Computed values

Within PBEsol, BaTc$_2$B$_2$ (#139) is found to have a volume of 18 Å³/atom.
Within r²SCAN, HfTi$_3$OsIr$_3$Sb$_4$ (#160) is found to have a volume of 20 Å³/atom.
Within r2SCAN+rVV10, InO(NO3) (R-3) is found to have a volume of 12 Å³/atom.
Within r²SCAN, AsP (Fm-3m) is found to have a volume of 17 Å³/atom.
Within HSE06, ordered Li$_3$HfZr$_{2.5}$Ti$_{0.5}$Ni$_4$In$_3$Pb (#160) is found to have a volume of 16 Å³/atom.
InSb3O6 (Pbca) was studied in r2SCAN+rVV10, where its volume equals 16 Å³/atom.
PtGaAl (#216) was studied in r²SCAN, where its volume equals 17 Å³/atom.
Within r2SCAN+rVV10, PbSe$_4$ (#19) is found to have a volume of 29 Å³/atom.
MgWMoN4 (R3m) was studied in r²SCAN, where its volume equals 10 Å³/atom.
KTiAs (P4/nmm) was studied in r²SCAN, where its volume equals 33 Å³/atom.
tetragonal BiOCl (#129) was studied in r2SCAN+rVV10, where its volume equals 19 Å³/atom. As measured, it has a volume of 18.52 Å³/atom (diffraction).
Al$_2$CrTi$_2$O$_8$ (#7) was studied in r2SCAN+U, where its volume equals 10 Å³/atom.
Within r²SCAN, Co$_2$CdIn$_5$ (#66) is found to have a volume of 21 Å³/atom.
Ta$_2$Se (#123) was studied in r²SCAN, where its volume equals 20 Å³/atom. Measurements on Ta2Se (P4/nmm) find a volume of 18.67 Å³/atom (diffraction).
Within r²SCAN, Zr3Zn (Pm-3n) is found to have a volume of 21 Å³/atom.
Within r2SCAN+rVV10, PdS2 (R-3m) is found to have a volume of 20 Å³/atom. As measured, PdS2 (Pbca) has a volume of 18.99 Å³/atom (diffraction).
Ca$_3$As$_2$F$_4$ (#25) was studied in r²SCAN, where its volume equals 17 Å³/atom.
Within r2SCAN+rVV10, Cs$_9$In$_5$As$_8$ (#68) is found to have a volume of 37 Å³/atom.
Hf$_8$Ti$_3$Ta$_5$Al$_{12}$ (#35) was studied in r²SCAN, where its volume equals 18 Å³/atom.
Within r²SCAN, LaBeB3O7 (Pc) is found to have a volume of 8 Å³/atom.
AlZrTe$_3$ (#160) was studied in r2SCAN+D4, where its volume equals 30 Å³/atom.
Sc4TaN5 (I4/m) was studied in r²SCAN, where its volume equals 11 Å³/atom.
Within r²SCAN, Ag6MgGe2O6 (P-31m) is found to have a volume of 13 Å³/atom.
Within r²SCAN, Cu$_3$Pd$_2$PtO$_6$ (#53) is found to have a volume of 12 Å³/atom.
Within HSE06, Ti$_3$GeO$_8$ (#115) is found to have a volume of 11 Å³/atom.
Gd$_2$CuTiO$_6$ (#14) was studied in r2SCAN+U, where its volume equals 12 Å³/atom.
Within HSEsol, ordered Mg$_{0.2}$Zn$_{0.8}$Te (#82) is found to have a volume of 29 Å³/atom.
Within r²SCAN, HgCd4O5 (I4/m) is found to have a volume of 13 Å³/atom.
MoCu$_3$Ga$_3$ (#146) was studied in r²SCAN, where its volume equals 14 Å³/atom.
Within r2SCAN+U, Mg$_5$Ni$_8$O$_{13}$ (#143) is found to have a volume of 9 Å³/atom.
Within r2SCAN+rVV10, YAsO$_3$ (#14) is found to have a volume of 15 Å³/atom.
Within r2SCAN+U, Ac$_2$CuO$_4$ (#139) is found to have a volume of 15 Å³/atom.